DFT results

Mg8InSb7F40 in P1; DFT (r2SCAN); K_0 50 GPa
YHf3N4 in Cmmm; DFT (r2SCAN); K_0 252 GPa
Cu2InBS4 in I-42m; DFT (r2SCAN); K_0 95 GPa
LiMg6Ga in Amm2; DFT (r2SCAN); K_0 39 GPa
MoIr3 in P63/mmc; DFT (r2SCAN); K_0 366 GPa
Fe7Ti3O15 in P-1; r²SCAN+U; K_0 194 GPa
BiSiTe3 in P-31m; r²SCAN+D4; K_0 21 GPa
Mg2CdSe3 in Cmc21; DFT (r2SCAN); K_0 50 GPa
TaP in I41md; DFT (r2SCAN); K_0 215 GPa; vs experiment: bulk modulus 225 GPa (synchrotron XRD in a diamond anvil cell)
Tl2SbAsO6 in R3; r²SCAN+rVV10; K_0 43 GPa
UFeAl2 in Cmcm; DFT (r2SCAN); K_0 102 GPa
Ca3Ti2O7 in I4/mmm; r²SCAN+rVV10; K_0 171 GPa
Ca4Ni2CuC5 in C2/m; DFT (r2SCAN); K_0 82 GPa
Hf5CN4 in R-3m; DFT (r2SCAN); K_0 273 GPa
KCdAs in P4/nmm; r²SCAN+rVV10; K_0 33 GPa
4H-SrMnO3 in P63/mmc; r²SCAN+U+rVV10; K_0 145 GPa; vs experiment: bulk modulus 115.6 GPa (4-layer polytype, powder, synchrotron XRD in diamond anvil cell)
SrCa2V2O8 in R-3; r²SCAN+U; K_0 99 GPa
V2Mo2O11 in Pnma; r²SCAN+U; K_0 41 GPa
TbB in Cmcm; r²SCAN+rVV10; K_0 71 GPa
ZnSbO2Cl in P21/m; r²SCAN+rVV10; K_0 52 GPa
Cu8V7WO32 in P1; r²SCAN+U+rVV10; K_0 94 GPa
LaIr2B2C in I4/mmm; DFT (r2SCAN); K_0 227 GPa
zinc-blende InSb in F-43m; DFT-PBEsol; K_0 43 GPa; vs experiment: bulk modulus 47.4 GPa (zincblende)
Ba3InN in Pm-3m; DFT (r2SCAN); K_0 31 GPa